{"formula": "zinc-blende gallium antimonide(110) surface", "sg": "F-43m, no. 216", "case": "4.3 Å film", "xc": "LAK", "ionization potential [eV]": 4.90, "experimental value": "ionisation energy = 4.76 eV (single crystal, (110) face, photoelectric threshold)"}
{"formula": "PbSnSTe", "sg": "R3m", "xc": "B3LYP", "theoretical widest gap near the Fermi level [eV]": 1.075, "theoretical gap between filled and empty levels [eV]": 1.075}
{"formula": "ZrTiSi2", "sg": "Pmc21", "xc": "DFT (LDA)", "remark": "doubtful: it includes the strain energy of another functional's geometry", "energy of formation [eV per atom]": -0.91}
{"formula": "La3Si2", "sg": "P4/mbm, no. 127", "case": "As at the Si position (As(Si)), 1 in 12", "xc": "DFT-PBEsol", "density of states within about 0.4 eV of the Fermi level [states/eV per atom]": 0.983}
{"formula": "TaTiGe2Si2(110) surface", "sg": "F222, no. 22", "case": "8.4 Å film", "xc": "DFT-PBEsol", "surface energy [J/m²]": 2.33}
{"formula": "Al5Mo", "sg": "P6_322, no. 182", "case": "Pb at the Al position (Pb(Al)) (site 1 of 3), 1 in 30", "xc": "DFT (r2SCAN)", "lattice constant a [Å]": 4.909, "lattice constant c [Å]": 8.871, "mean distance from the doped site to its 12 nearest neighbours [Å]": 2.874, "change in volume per atom [%]": 2.221}
{"formula": "MoTiWS6", "sg": "P3m1, no. 156", "case": "neutral W monovacancy (V(W)), 36-atom cell", "xc": "r2SCAN+D3(BJ)", "density of states within about 0.4 eV of the Fermi level [states/eV per atom]": 0.356}
{"formula": "ordered MgAl0.5In0.5", "sg": "P2/m, no. 10", "case": "Si at the Al position (Si(Al)), 1 in 8", "xc": "DFT-PBE", "remark": "doubtful: it includes the strain energy of another functional's geometry", "substitution energy [eV]": 0.53}
{"formula": "ordered BaSe0.75S1.25", "sg": "P1, no. 1", "xc": "DFT (LDA)", "longitudinal speed of sound in a polycrystal [km/s]": 3.620, "transverse speed of sound in a polycrystal [km/s]": 1.678, "elastic Debye temperature [K]": 183.9}
{"formula": "ordered PbS0.5Se0.5(11-20) surface", "sg": "R-3m, no. 166", "case": "8.5 Å film", "xc": "DFT-PBEsol", "ionization potential [eV]": 4.66}
{"formula": "Cr3Si", "sg": "Fm-3m", "case": "(110) surface, 6.0 Å film", "xc": "DFT (r2SCAN)", "remark": "doubtful", "work function [eV]": 4.76, "experimental value": "Cr3Si (phase not stated): work function = 3.23 eV (1400 K, thermionic emission)"}
{"formula": "GeSb2S4", "sg": "R3m, no. 160", "case": "Mg at the Sb position (Mg(Sb)) (site 1 of 2), 1 in 8", "xc": "rVV10", "lattice constant a [Å]": 3.887, "lattice constant c [Å]": 38.29, "mean distance from the doped site to its 6 nearest neighbours [Å]": 2.684, "change in volume per atom [%]": -1.732}
{"formula": "MoPt2-type Pt2W", "case": "neutral W monovacancy (V(W)), 27-atom cell", "xc": "r2SCAN+SOC", "density of states within about 0.4 eV of the Fermi level [states/eV per atom]": 0.568}
{"formula": "ordered InSb0.25P0.75", "sg": "P-43m, no. 215", "xc": "DFT (LDA)", "bulk modulus [GPa]": 62}
{"formula": "InGaSeTe", "sg": "R3m", "xc": "PET-MAD-S 1.6+D3(BJ) (machine-learned potential)", "energy of formation [eV per atom]": -0.49}
{"formula": "AlGaO3", "sg": "R-3, no. 148", "case": "Hg at the Ga position (Hg(Ga)), 1 in 8", "xc": "DFT-PBEsol", "net spin moment of the cell [μB]": 1, "largest spin moment on one atom [μB]": 0.183}
{"formula": "SnZnAsP(010) surface", "sg": "Cc, no. 9", "case": "8.1 Å film", "xc": "HSE06@PBE", "ionization potential [eV]": 5.42}
{"formula": "ordered GeS0.5Se0.5", "sg": "Pmc2_1, no. 26", "case": "2D form, 1 layer", "xc": "hybrid DFT (HSE06)", "theoretical band gap [eV]": 2.02, "experimental value": "bulk GeS0.5Se0.5 (alloy, Pnma): band gap = 1.28 eV (optical absorption)"}
{"formula": "Sc3InAlN5", "sg": "I4mm", "xc": "PET-OMat-S (machine-learned potential)", "remark": "without LO-TO splitting", "top optical phonon [cm⁻¹]": 757}
{"formula": "ordered LiCl0.75Br0.25", "sg": "Cmmm, no. 65", "case": "Te at the Cl position (Te(Cl)) (site 2 of 2), 1 in 12", "xc": "RPBE", "remark": "doubtful: it includes the strain energy of another functional's geometry", "substitution energy [eV]": 4.10}
{"formula": "PdTa2S3Se3", "case": "Bi substituting for Se (site 1 of 3) in a sheet, 1 in 9", "xc": "DFT-PBEsol", "density of states within about 0.4 eV of the Fermi level [states/eV per atom]": 0.218}
{"formula": "WNbSTe3", "sg": "P3m1, no. 156", "case": "As at the Te position (As(Te)) (site 3 of 3), 1 in 12", "xc": "PET-OMAD-S (machine-learned potential)", "remark": "doubtful: it includes the strain energy of another functional's geometry", "substitution energy [eV]": 0.49}
{"formula": "Ga4PtRhLi2(10-10) surface", "sg": "R-3m, no. 166", "case": "6.3 Å film", "xc": "PET-MAD-S 1.6 (machine-learned potential)", "surface energy [J/m²]": 1.16}
{"formula": "Pb4SSe2Te", "sg": "Pmmm", "case": "P substituting for S, 1 in 4", "xc": "DFT-PBEsol", "remark": "doubtful", "substitution energy [eV]": 1.65}
{"formula": "ordered In0.5Ga1.5O3", "sg": "R3, no. 146", "xc": "DFT (LDA)", "remark": "doubtful: it includes the strain energy of another functional's geometry", "energy of formation [eV per atom]": -2.03}
{"formula": "ordered Cd0.25Zn0.75O", "sg": "P3m1, no. 156", "case": "neutral Zn monovacancy (V(Zn)) (site 1 of 3), 32-atom cell", "xc": "DFT-PBE", "mean outward shift of the defect site's first shell of neighbours [Å]": 0.194, "largest shift of a host atom [Å]": 0.218}
{"formula": "BSbO4", "sg": "I4_1/amd, no. 141", "xc": "r2SCAN+D3(BJ)-ATM", "volume [Å³ per atom]": 8.9}
{"formula": "ordered Ge0.25Si0.75(001) surface", "sg": "C2/m, no. 12", "case": "20.0 Å film, hydrogen-capped", "xc": "DFT-PBE", "ionization potential [eV]": 4.61}
{"formula": "wurtzite indium nitride", "xc": "revPBE+D3(BJ)", "theoretical gap between filled and empty levels [eV]": 0.020}
{"formula": "NiFe", "sg": "R-3m", "case": "(11-20) surface, 5.0 Å film", "xc": "DFT (r2SCAN)", "net moment [μB per atom]": 1.88}
{"formula": "Pb2ZrTiO6 (PZT 50/50)", "sg": "P4mm, no. 99", "case": "neutral O monovacancy (V(O)) (next to 1 Zr), 30-atom cell, from the pure elements", "xc": "DFT-PBE", "defect formation energy [eV]": 4.84}
{"formula": "delta′-NbN", "sg": "P63/mmc", "case": "neutral N interstitial, 36-atom cell, N-rich", "xc": "SCAN", "remark": "doubtful: it includes the strain energy of another functional's geometry", "defect formation energy [eV]": 4.61}